Computed values

[PBE+D3(BJ)] BiSbSeTe₂ (space group No. 8): average volume per atom = 31 Å^3/atom
[PBEsol] HfZr₂NbN₄ (space group No. 160), uniaxial strain ∥ [0001]: +0.75%: average volume per atom = 11 Å^3/atom
[SevenNet-0 (machine-learned potential)] cubic perovskite BaZrO₃, initialized in Pm-3m symmetry: average volume per atom = 15 Å^3/atom; vs measured: volume 14.73 Å³/atom (diffraction)
[rev-vdW-DF2] CuGaO₂ (space group No. 36): average volume per atom = 12 Å^3/atom; vs measured: CuGaO2 (R-3m): volume 11.32 Å³/atom (diffraction)
[PBEsol] WMo₂GeSi₅ (space group No. 8): average volume per atom = 14 Å^3/atom
[PBEsol] TiNbSiGe (space group No. 25), under biaxial strain of +1% in the (001) plane: average volume per atom = 16 Å^3/atom
[PBEsol] Cr₄MnFeB₄ (space group No. 83), uniaxial strain ∥ [001]: -0.75%: average volume per atom = 9 Å^3/atom
[rev-vdW-DF2] SiC (space group No. 160): average volume per atom = 15 Å^3/atom; vs measured: SiC (P3m1): volume 10.35 Å³/atom (diffraction)
[PW91] Ta₂RuN₃ (space group No. 174): average volume per atom = 12 Å^3/atom
[MACE-MPA-0 (machine-learned potential)] ScZnAlC₂ (space group No. 115), pressurized to 4 GPa: average volume per atom = 13 Å^3/atom
[rigid-ion Morse (force field)] MgGeO₃ (space group No. 12), under biaxial strain of +1% in the (001) plane: average volume per atom = 11 Å^3/atom; vs measured: unstrained MgGeO3 (C2/c): volume 10.88 Å³/atom (293 K, diffraction)
[PBEsol] ordered Na₀.₅Li₀.₅IO₃ (space group No. 7): average volume per atom = 17 Å^3/atom